Computed values

hexagonal YbZnPb in P6$_3$mc, (10$\bar{1}$0) facet, 8.1 Å thin film
functional: PBEsol
computed band gap: 0.00 eV

tetragonal Mg$_4$Ag$_3$ in I4/mmm, (100) facet, 8.3 Å thin film
functional: HSE06
computed band gap: 0.00 eV

monoclinic MgCuSTe in Cc
functional: HSE06
remark: doubtful
computed band gap: 0.31 eV

monoclinic NaSnF$_2$Br in P2$_1$/m, (010) facet, 6.1 Å thin film
functional: HSE06
computed band gap: 4.58 eV

orthorhombic HfPtGe in Pnma, (001) facet, 15.3 Å thin film
functional: HISS+SOC
computed band gap: 0.00 eV

orthorhombic Cs$_2$KLi$_3$Se$_3$O$_{12}$ in Imm2
functional: r2SCAN
computed band gap: 4.83 eV

cubic Nb$_6$FeRu in Pm$\bar{3}$
functional: revTPSS
computed band gap: 0.00 eV

GdFeO3-type YVO$_3$
functional: HSE06
computed band gap: 2.39 eV
experimental value: band gap = 1.5 eV (orthorhombic perovskite, G-type spin and C-type orbital order, single crystal, 10 K, reflectivity with Kramers-Kronig analysis)

LiAlSe2 in Pna21, (010) surface, 12.4 Å film
functional: optB88-vdW
computed band gap: 3.10 eV
experimental value: bulk LiAlSe2 (Pna21): band gap = 3.6 eV (powder, optical band gap)

orthorhombic BaSn$_2$Te$_3$ in Pmc2$_1$
functional: HSE06
computed band gap: 0.92 eV

orthorhombic BaScAuS$_3$ in Cmcm, (110) facet, 7.6 Å thin film
functional: HSE06
computed band gap: 2.68 eV

orthorhombic VIr$_5$ in Cmmm, (100) facet, 7.6 Å thin film
functional: HSE12+SOC
computed band gap: 0.00 eV

orthorhombic SnPtO$_4$ in Cmmm
functional: HISS
computed band gap: 2.76 eV

cubic PbF$_3$ in Fm$\bar{3}$m, (001) facet, 4.5 Å thin film
functional: PBEsol
computed band gap: 2.78 eV

tetragonal TaRu$_3$Al$_2$ in P4/mmm, (110) facet, 6.5 Å thin film
functional: r2SCAN
computed band gap: 0.00 eV

La6In2N in Fm-3m
functional: HSE06
computed band gap: 0.00 eV